First-principles data

| Compound | Space group | Case | experimental value | Method | Remark | Result |
|---|---|---|---|---|---|---|
| AlB | R-3m | - | - | r²SCAN | - | volume per atom 11 A^3/atom |
| SrGa3Ge | I4mm | wavelength: 633, thickness: 10 | - | r2SCAN+rVV10 | - | lowest plasma energy ħω_p over all polarisations 2.38 eV; second-largest principal plasma energy ħω_p as a fraction of the largest 1; reflectivity R(λ = 633 nm) 60 %; plasmonic FOM (−Re ε/Im ε) at 633 nm 0.00; lightness in CIE L*a*b* colour space 82; color coordinate a* 1 |
| Ta3TiN4 | Pm-3m | - | - | r2SCAN, from the optical spectrum | - | conduction-electron plasma energy 10.35 eV |
| CdMgO2 | Pna2_1 | - | - | HSEsol | - | volume per atom 14 A^3/atom |
| ruthenium tetracarbonyl (RuC4O4) | Ibam | - | - | a fit to the RPA's screening (on r2SCAN's bands) | - | screening parameter μ 1.25 Å⁻¹ |
| C8N2F4 | C2 | - | C8N2F4 (P212121): volume = 13.27 Å³/atom (100 K, diffraction) | r2SCAN+rVV10 | - | volume per atom 14 A^3/atom |
| W2VB4(017) slab | Immm | - | - | r²SCAN | - | specific surface energy 2.8 J/m^2 |
| luzonite-type In3GaAs4 | P-43m | - | Ga0.25In0.75As (alloy, F-43m): thermal conductivity = 0.08 W/(cm K) (polycrystal, 300 K) | Boltzmann equation in r2SCAN+rVV10 | - | coherence fraction κC/(κP + κC) at 300 K from r2SCAN BTE calculations 0.90 %; lattice thermal conductivity anisotropy ratio κ_max/κ_min at 300 K (BTE, r2SCAN) 1.00; minimum over directions of the lattice thermal conductivity κl at 300 K from r2SCAN Boltzmann transport 18.07 W/m·K; mean fractional phonon linewidth ⟨Γ/ω⟩ at T = 300 K from vdW-corrected r²SCAN 1.0 %; BTE-calculated mean phonon thermal conductivity κph at 300 K using the r²SCAN functional 18.07 W/m·K |
| Ba2N | R-3m | - | volume = 35.03 Å³/atom (293 K, diffraction) | r2SCAN+rVV10 | - | volume per atom 35 A^3/atom |
| InGd3O6 | Ia-3 | - | - | HSE | - | calculated lowest direct bandgap 3.71 eV |
| GaZnLuO4 | R3m | - | - | r2SCAN0 | - | static dielectric constant ε0 11 |
| Tm4S3 | R-3m | - | - | r²SCAN | - | phonon-limited resistivity at 300 K along the most conductive direction (r2SCAN) 50.62 μΩ-cm |
| Heusler ScCu2Ga | Fm-3m | - | - | r²SCAN | - | ρ_calc 6.97 g/cm^3; energy relative to competing phases 21 meV/atom; atomization energy per atom 4.06 eV atom⁻¹; Fermi-level density of states 0.32 per eV per atom |
| Cr3Mn2O12 | P2_1/c | - | - | HSE | - | calculated Eg 2.4 eV |
| beta-manganese pyrovanadate | - | - | volume = 12.85 Å³/atom (diffraction) | r2SCAN+U | - | volume per atom 13 A^3/atom |
| V2Al2O7 | C2/c | - | - | r2SCAN+U | the magnetic order is undecided | magnetization M 0.2 μB/atom |